With r2SCAN+rVV10, we obtain for a substitutional Li impurity at the Ti site (LiTi) in ordered Zr0.5Ti0.5Te2 (space group P2/m) (1 in 4) a unit cell dimension a of 6.564 angstrom, a b of 3.924 angstrom, a lattice parameter c of 6.770 angstrom, an average distance from the dopant site to its 6 nearest neighbors of 2.917 angstrom and a relative change in volume per atom of -0.051 %.

Calculations on a (1 1 0)-oriented surface of TaMo2 (space group P4/mmm) (4.5 Å film) with vdW-DF3-opt1 yield a DOS within ~0.2 eV of E_F of 1.222 states/eV per atom.

In the lab, Pt3Sn (Pm-3m) shows a volume of 16.00 Å³/atom (diffraction). With PET-MAD-S 1.6 (machine-learned potential), we obtain for Pt3Sn (space group P63/mmc) a V/N of 16.3 Å³/atom.

With DFT-HSE06, we obtain for a neutral vacancy on the Ag sublattice (VAg) in AuAg2 (space group I4/mmm) (27-atom cell) a DOS within ~0.4 eV of E_F of 0.226 states/eV per atom.

Calculations on a (1 1 0)-oriented surface of ordered InAs0.5Sb0.5 (space group Pmc21) (7.7 Å film) with DFT-HSE06 yield an electron affinity of 3.76 eV.

With DFT-PBEsol, we obtain for a neutral F vacancy (site 3 of 3) in Mg2AgF5 (space group Cmcm) (48-atom cell, from the pure elements) a formation energy of 4.70 eV.

With HSE12s, we obtain for a (1 0 0)-oriented surface of RhPt2B (space group Pmmn) (4.2 Å film) (remark: doubtful: it includes the strain energy of another functional's geometry) an E_surf of 2.24 J/m2.

Calculations on a substitutional Au impurity at the Ag site (AuAg) in PtAgBi6 (space group R-3) (1 in 4) with SevenNet-l3i5 (machine-learned potential) yield a ΔE_sub of -0.40 eV.

With DFT-PBEsol, we obtain for N substituting for C in Y6C2PS3 (space group C2/m) (1 in 6) a DOS within ~0.4 eV of E_F of 0.200 states/eV per atom.

Calculations on Fe2B3 (space group P63/mmc) with DFT (LDA) yield a DOS within ~0.4 eV of E_F of 0.396 states/eV per atom.

Calculations on MnPd2O6 (space group P-31m) with DFT-r2SCAN yield an orientationally averaged effective hole mass (harmonic average) of 3.063 m₀ and a highest spin moment of any atom of 2.875 μB.

Calculations on a sheet of TiSnSe4 (space group P2/c) (1 layer) with HSE06+D3 yield a mean nearest-neighbour distance of 2.569 angstrom, a distance between the outermost atomic planes of 3.082 angstrom, a unit cell dimension a of 6.358 angstrom and a b of 7.473 angstrom.

With DFT (LDA), we obtain for Br substituting for Se (4-fold site) in CuSe (space group Cmcm) (1 in 18) (remark: doubtful: it includes the strain energy of another functional's geometry) a ΔE_sub of -0.22 eV.

With DFT-r2SCAN, we obtain for Y2SnS (space group I41/amd) a V/N of 26.0 Å³/atom.

With DFT-r2SCAN, we obtain for a substitutional P impurity at the C site (P_C) (next to 3 Ti and 3 Zr) in Zr2Ti2VC5 (space group R-3m) (1 in 20) a DOS within ~0.4 eV of E_F of 0.246 states/eV per atom.

Calculations on neutral Ta on the In site (TaIn) in Mn2InTaO6 (space group R3) (40-atom cell) with TM (remark: doubtful) yield a calculated largest gap near E_F of 0.966 eV and a calculated HOMO-LUMO energy gap ΔE_HL of 0.000 eV.

With DFT-r2SCAN, we obtain for a (1 1 0)-oriented surface of Mg4ZrZn5 (space group P4/mmm) (6.8 Å film) a mean nearest-neighbour distance of 2.798 angstrom, a separation of the film's two opposite outermost atomic planes of 4.944 angstrom and a closest atom–atom distance of 2.741 angstrom.

Calculations on Sc10Ga3As3 (space group P-62m) with PET-OMAD-S (machine-learned potential) yield an E_f of -0.90 eV per atom.

With DFT-PBEsol, we obtain for Nb2Pd2Pt (space group Cmcm) a DOS within ~0.4 eV of E_F of 0.717 states/eV per atom and an energy relative to the composition-weighted average of Nb2Pt3 and Nb2Pd3 in their I4/mmm forms of 16.49 meV per atom.

Calculations on La2Ni3Pd2Au2 (space group Fmm2) with MACE-MPA-0 (machine-learned potential) yield a V/N of 18.2 Å³/atom.

With DFT-HSE06, we obtain for a (1 0 0)-oriented surface of Ni5Sn (space group Cmmm) (5.5 Å film) a calculated bandgap of 0.00 eV.

With DFT-r2SCAN, we obtain for a substitutional Cd impurity at the Nb site (CdNb) in NbS (space group P3m1) (1 in 18) a ΔE_sub of 2.35 eV.

With DFT-PBEsol, we obtain for a (1 1 0)-oriented surface of Mo8Ru (space group I4/mmm) (19.8 Å film) a DOS within ~0.2 eV of E_F of 1.031 states/eV per atom.

With DFT-HSE06, we obtain for the (010) surface of Ga6P5Sb (space group Cm) (17.6 Å film) a mean nearest-neighbour distance of 2.328 angstrom, a separation of the film's two opposite outermost atomic planes of 16.25 angstrom and a closest atom–atom distance of 2.213 angstrom.